{"formula": "TiBe12", "sg": "I4/mmm", "xc": "r2SCANh", "magnetization M [Bohr magnetons per atom]": 0.00}
{"formula": "pseudo-hollandite TlCr5Se8", "xc": "r2SCAN0", "magnetization M [Bohr magnetons per atom]": 1.07}
{"formula": "L12 FeNi3", "sg": "Pm-3m", "xc": "r2SCAN meta-GGA", "magnetization M [Bohr magnetons per atom]": 1.33, "lab value": "saturation moment per atom = 1.183 μB (magnetic induction)"}
{"formula": "Yb2CdS4", "sg": "Fd-3m", "xc": "rVV10", "remark": "in its own antiferromagnetic order", "magnetization M [Bohr magnetons per atom]": 0.00}